Simulation summary

At the vdW-DF2 level, Zr3AgZn2 in P4mm, tetragonal shows a computed band gap E_g of 0.0 eV. At the PBEsol level, Nb3Rh in P4/mmm shows a lowest Γ-point phonon frequency excluding acoustic modes (imaginary reported as negative) of 129.8 1/cm. According to HSE06+D3(BJ), Hf2PtS4Se2 in C2/m, monoclinic (remark: doubtful) has an average electron effective mass of 0.40 m0. At the r²SCAN level, MgCd2Te3 in Pm, monoclinic shows a cell volume per atom of 35 A^3/atom. At the PBEsol level, ordered Mg0.5Zn0.5Te in P-4m2, tetragonal shows a cell volume per atom of 31 A^3/atom. At the HSE06 level, L12 FePd3 (at 7.5 GPa) (remark: without LO-TO splitting) shows a top zone-centre optical mode of 239 1/cm. According to EAM (force field), FePt2Ni in P4/mmm (+0.5% biaxial strain in the (001) plane) has a cell volume per atom of 13 A^3/atom. At the optB88-vdW level, SrRuIrSe6 in P312, trigonal shows a density of states within about 0.2 eV of the Fermi energy of 0.589 states/eV per atom. According to TM, CaScS2 in P4/mmm, tetragonal has a density of states within about 0.2 eV of the Fermi energy of 0.352 states/eV per atom and a Fermi-surface average of v_F of 6.253 10⁵ m/s. At the PBEsol level, Ta4NbVN6 in P-6, hexagonal shows a heat of formation of -1.3 eV per atom. According to r²SCAN, Fr2Tl2I3Br in Pm, monoclinic (+2% uniaxial strain along [001]) (remark: without LO-TO splitting) has a top zone-centre optical mode of 73 1/cm. At the HISS level, Pt2Mo-type VNi2 in Immm, orthorhombic shows a cell volume per atom of 11 A^3/atom. Experiment gives it a volume of 11.57 Å³/atom (diffraction). At the PET-OMat-S (machine-learned potential) level, ReCu4In in F-43m, cubic shows a heat of formation of 0.4 eV per atom. At the HISS level, Zr6Ti4CuAg in I4/mmm, tetragonal shows a computed band gap E_g of 0.0 eV. At the PBEsol level, LiCaP in P-6m2, hexagonal shows a computed band gap E_g of 0.4 eV. At the LDA level, Cd6ZnSe7 in R3m, rhombohedral shows a cell volume per atom of 27 A^3/atom. According to PET-OMat-S (machine-learned potential), BaAg2GeSSe3 in P1 (+2% uniaxial strain along [100]) has a strain energy of 1.234 meV/atom and a uniaxial stress (+ tensile, − compressive) of 0.699 GPa. According to PET-OMAD-S (machine-learned potential), AgRhSnS4 in Imma, orthorhombic has a compression modulus of 87 GPa. According to r2SCAN+SOC, RbIrS2 in P-3m1, trigonal has an average electron effective mass of 0.48 m0. At the LDA level, Mn4PtNi in Cmmm, orthorhombic (remark: doubtful: it includes the strain energy of another functional's geometry) shows a heat of formation of 0.0 eV per atom. According to r2SCAN+SOC, ordered PbSi0.5Ge1.5 in Cm, monoclinic has a cell volume per atom of 28 A^3/atom. According to mBEEF, KScCdF6 in P312, trigonal has a heat of formation of -3.4 eV per atom. At the MACE-MPA-0 (machine-learned potential) level, NbPtCuAl in F-43m, cubic (remark: without LO-TO splitting) shows a top zone-centre optical mode of 251 1/cm. According to PBEsol+DMFT, RuAl in I41/amd, tetragonal has a largest paramagnetic-state d-shell local moment at long times of 0.191 Bohr magnetons, a maximum short-time (τ = 0) d-shell moment of 1.470 Bohr magnetons and a quasi-particle mass in units of the bare band mass of 1.238.